[r²SCAN] rutile VO2 (P42/mnm), (001) surface, 7.0 Å film (remark: doubtful): average distance from each atom to its closest neighbor = 1.834 Å, film thickness (nucleus to nucleus) = 5.639 Å, separation of the closest pair of atoms = 1.790 Å
[MACE-MPA-0 (machine-learned potential)] ZnTe: Voigt–Reuss–Hill shear modulus = 20.50 GPa, Hill-averaged Young's modulus = 53.57 GPa, elastic constant C11 = 62.66 GPa, elastic constant C12 = 37.95 GPa, elastic constant C44 = 28.78 GPa, Poisson's ratio from the Hill-averaged bulk and shear moduli = 0.307; vs measured: shear modulus 23 GPa (polycrystal, 298 K), Young's modulus 61 GPa (literature aggregate value), C11 71.34 GPa (cubic, single crystal, 298 K, constant E), C12 40.7 GPa (300 K), C44 31.2 GPa (300 K), Poisson's ratio 0.3
[r²SCAN] CdGeN2 (R3m), In_Cd center, 1 in 7: density of electronic states g(E) within roughly 0.4 eV on either side of the Fermi level = 0.063 states/eV per atom
[GGA-PBE] Ag3KSe2 (C2/m): volume = 24.9 Å3/atom; vs measured: volume 23.98 Å³/atom (diffraction)
[GGA-PBE] Ga2InN3 (Cm): Ga–neighbour distance averaged over the 4 closest atoms = 1.988 Å
[revPBE] Ga5InP3As3 (Cm): electron effective mass = 0.10 m0
[GGA-PBE] ZrHf3O8 (I-42m), H_i[0] center, 24-atom cell, from the pure elements: formation enthalpy = 2.80 eV
[GGA-PBEsol] TiZrSi2 (P2_1/m), (010) face, 5.6 Å film (remark: doubtful: it includes the strain energy of another functional's geometry): surface energy γ = 2.05 J/m^2
[PW91] TiHfSi2 (Pmc2_1), Ta_Ti center, 25% Ta (remark: doubtful: the average over energy may be far from the value at the Fermi level itself, and can even change the other way): density of electronic states g(E) within roughly 0.4 eV on either side of the Fermi level = 0.373 states/eV per atom
[GGA-PBEsol] ZnRu2Si (P4/mmm), (110) face, 8.2 Å film: average distance from each atom to its closest neighbor = 2.492 Å, film thickness (nucleus to nucleus) = 6.349 Å, separation of the closest pair of atoms = 2.443 Å
[PBE+D3(BJ)] wurtzite AlN (P63mc), S substituting for N, 1 in 18 (remark: doubtful: it includes the strain energy of another functional's geometry): energy of substitution = 4.40 eV
[GGA-PBE] CdCaAsI (Pmm2): computed energy band gap = 1.08 eV
[r²SCAN] CdIn2Se4 (P-42m), neutral Se vacancy, 28-atom cell: average outward displacement of the defect's nearest neighbors = -0.115 Å, largest host-atom relaxation distance = 0.544 Å
[LDA] Sc3InN4 (Cmmm), C substituting for N (next to 2 In and 4 Sc), 1 in 16: energy of substitution = 4.24 eV
[GGA-PBE] In2Ag (P-3m1), (10-11) face, 13.4 Å film: average distance from each atom to its closest neighbor = 2.864 Å, film thickness (nucleus to nucleus) = 12.94 Å, separation of the closest pair of atoms = 2.798 Å
[SCAN] inverse Heusler AlCoMn2, (110) face, 4.0 Å film: maximum atom-resolved spin moment = 3.996 μB
[GGA-PBE] InScY2N4 (C2/m): harmonic average of the effective mass of holes over crystal directions = 0.580 m0
[PBE+D4] AlGaAsSb (R3m), V_Al[0] center, under +0.8% of biaxial strain in the (0001) plane (on the ordered crystal's own axes), 28-atom cell (remark: doubtful: the moment doesn't fit the electron count, so bands are partly filled on this k-mesh): total spin moment m_s of the cell = 0.742 μB, maximum atom-resolved spin moment = 0.076 μB
[GGA-PBE] CdSnTe2 (P2/m), neutral Cd-on-Te antisite (site 2 of 4), 24-atom cell, from the pure elements: formation enthalpy = 1.23 eV
[PET-OMat-S+D3(BJ) (machine-learned potential)] GaInAlSe2S (Cm): K_0 = 27 GPa
[GGA-PBEsol] AlGa2InO6 (R3): volume = 10.2 Å3/atom
[PBE+D3(BJ)] NbTaS2Se2 (P3m1), As_S center (next to 3 Nb), 5.56% As: length of lattice vector a = 3.383 Å, c = 12.29 Å, average nearest-neighbor distance at the 3-coordinate dopant site = 2.572 Å, per-atom volume change ΔV/V_0 = 0.922 %
[PBE+D3(BJ)] Pt4S3Se4Te (Pm), sheet, 1 layer: cleavage energy E_cl = 0.71 J/m^2
[GGA-PBEsol] Ga2Th (I4_1/amd), Ge_Ga center, under +1.6% of biaxial strain in the (001) plane, 1 in 20: length of lattice vector a = 4.278 Å, c = 14.43 Å, average nearest-neighbor distance at the 3-coordinate dopant site = 2.471 Å, per-atom volume change ΔV/V_0 = -0.022 %